Computed values

PbSn (Pm3̄m); WC; density of states within about 0.2 eV of the Fermi energy 0.597 states/eV per atom
NiCuAl2 (P4/mmm), +4.5% biaxial strain in the (001) plane; PBE; lowest q = 0 optical phonon frequency ν_opt (minus sign if imaginary) 133.7 cm^-1
NbO₈Ti₂V (C2/m), pressure: 3 GPa; PBE; net spin moment 0.17 Bohr magnetons per atom
DyFe₄Ge₂ (P4₂/mnm); PBE; a-axis lattice constant 7.223 Å; cell length c 3.801 Å; vs experiment: a = 7.303, c = 3.865 Å (ZrFe4Si2 type)
AgAlTe2 (I-42d), +1.5% uniaxial strain along [100]; PET-OMAD-S (machine-learned potential); cell volume per atom 30.1 Å³ per atom; vs experiment: unstrained AgAlTe2 (I-42d): volume 29.31 Å³/atom (diffraction)
GdSm (P6₃/mmc); MACE-MPA-0 (machine-learned potential); lowest q = 0 optical phonon frequency ν_opt (minus sign if imaginary) 41.86 cm^-1
Cl₆LiLuRb₂ (R3̄m); LDA; E_form -2.29 eV per atom
Cs₂Pt₃S₂Se₂ (Fmm2); r2SCAN (remark: doubtful: it includes the strain energy of another functional's geometry); E_form -0.86 eV per atom
AlCNbTi (P6̄m2), uniaxial strain ∥ [0001]: +3%; r2SCAN; density of states within about 0.2 eV of the Fermi energy 0.332 states/eV per atom
WReSe4 (Pm); optB88-vdW; E_form -0.38 eV per atom
Pb₃Se₂Sn₂Te₃ (I4mm), pressure: 4 GPa; PET-OMat-S (machine-learned potential); cell volume per atom 29.9 Å³ per atom
CuAu-ordered Ga₀.₅Al₀.₅As, uniaxial strain ∥ [100]: -3%; PBE+D3(BJ); conduction-band effective mass 0.15 m_0
cubic AlPt₃; optB88-vdW; density of states within about 0.2 eV of the Fermi energy 0.729 states/eV per atom; mean carrier speed at the Fermi energy 3.861 10⁵ m/s
ordered Hg₀.₅Zn₀.₅Cl₂, 2D form; HSE06@PBE; valence band maximum below the vacuum level 8.32 eV
ScGe2SbTe5 (P3m1); PET-OMat-S (machine-learned potential) (remark: doubtful: it includes the strain energy of another functional's geometry); E_form -0.40 eV per atom
ordered Hf₀.₅Zr₀.₅I₄ (P2); LDA; cell volume per atom 36.5 Å³ per atom
Hf₃S₄Se₂, 2D form, uniaxial strain of +1% in the sheet plane, transverse to the shortest primitive vector, no Poisson relaxation; PBE0@PBE; electron affinity (EA) 4.34 eV
Cu₅NiSn₂ (Amm2), -1% isotropic strain within the (010) plane; LDA (remark: doubtful); E_strained − E_unstrained 1.410 meV/atom
ilmenite-type ZnSiO3 (R-3); PBEsol; cell volume per atom 9.0 Å³ per atom; vs experiment: ZnSiO3 (C2/c): volume 11.05 Å³/atom (diffraction)
SnSi5C6 (P3m1), +1.6% uniaxial strain along [0001]; GFN1-xTB (tight binding); hole effective mass mh* harmonically averaged over directions 1.172 m_0; E_strained − E_unstrained 3.627 meV/atom; uniaxial tensile stress (negative in compression) 6.220 GPa
CuO₂Sn (P4mm); LDA+SOC; bulk modulus B0 47 GPa
ordered Ge₀.₈₇₅Sn₀.₁₂₅ (P3m1); PBEsol; calculated density 5.354 g cm⁻³; mean nearest-neighbour (NN) spacing 2.480 Å; a-axis lattice constant 4.088 Å; cell length c 13.44 Å; mean bond length between the Sn site and its 4 nearest neighbours 2.588 Å
Sb₂SeTe₂, 2D form; r2SCAN (remark: doubtful); valence band maximum below the vacuum level 5.68 eV
Al₂As₂GaP (P3m1), under biaxial strain of +2% in the (0001) plane, other dimensions fixed; PET-OMat-S (machine-learned potential); E_strained − E_unstrained 9.421 meV/atom; average in-plane stress (σxx + σyy)/2 (tensile > 0) 3.179 GPa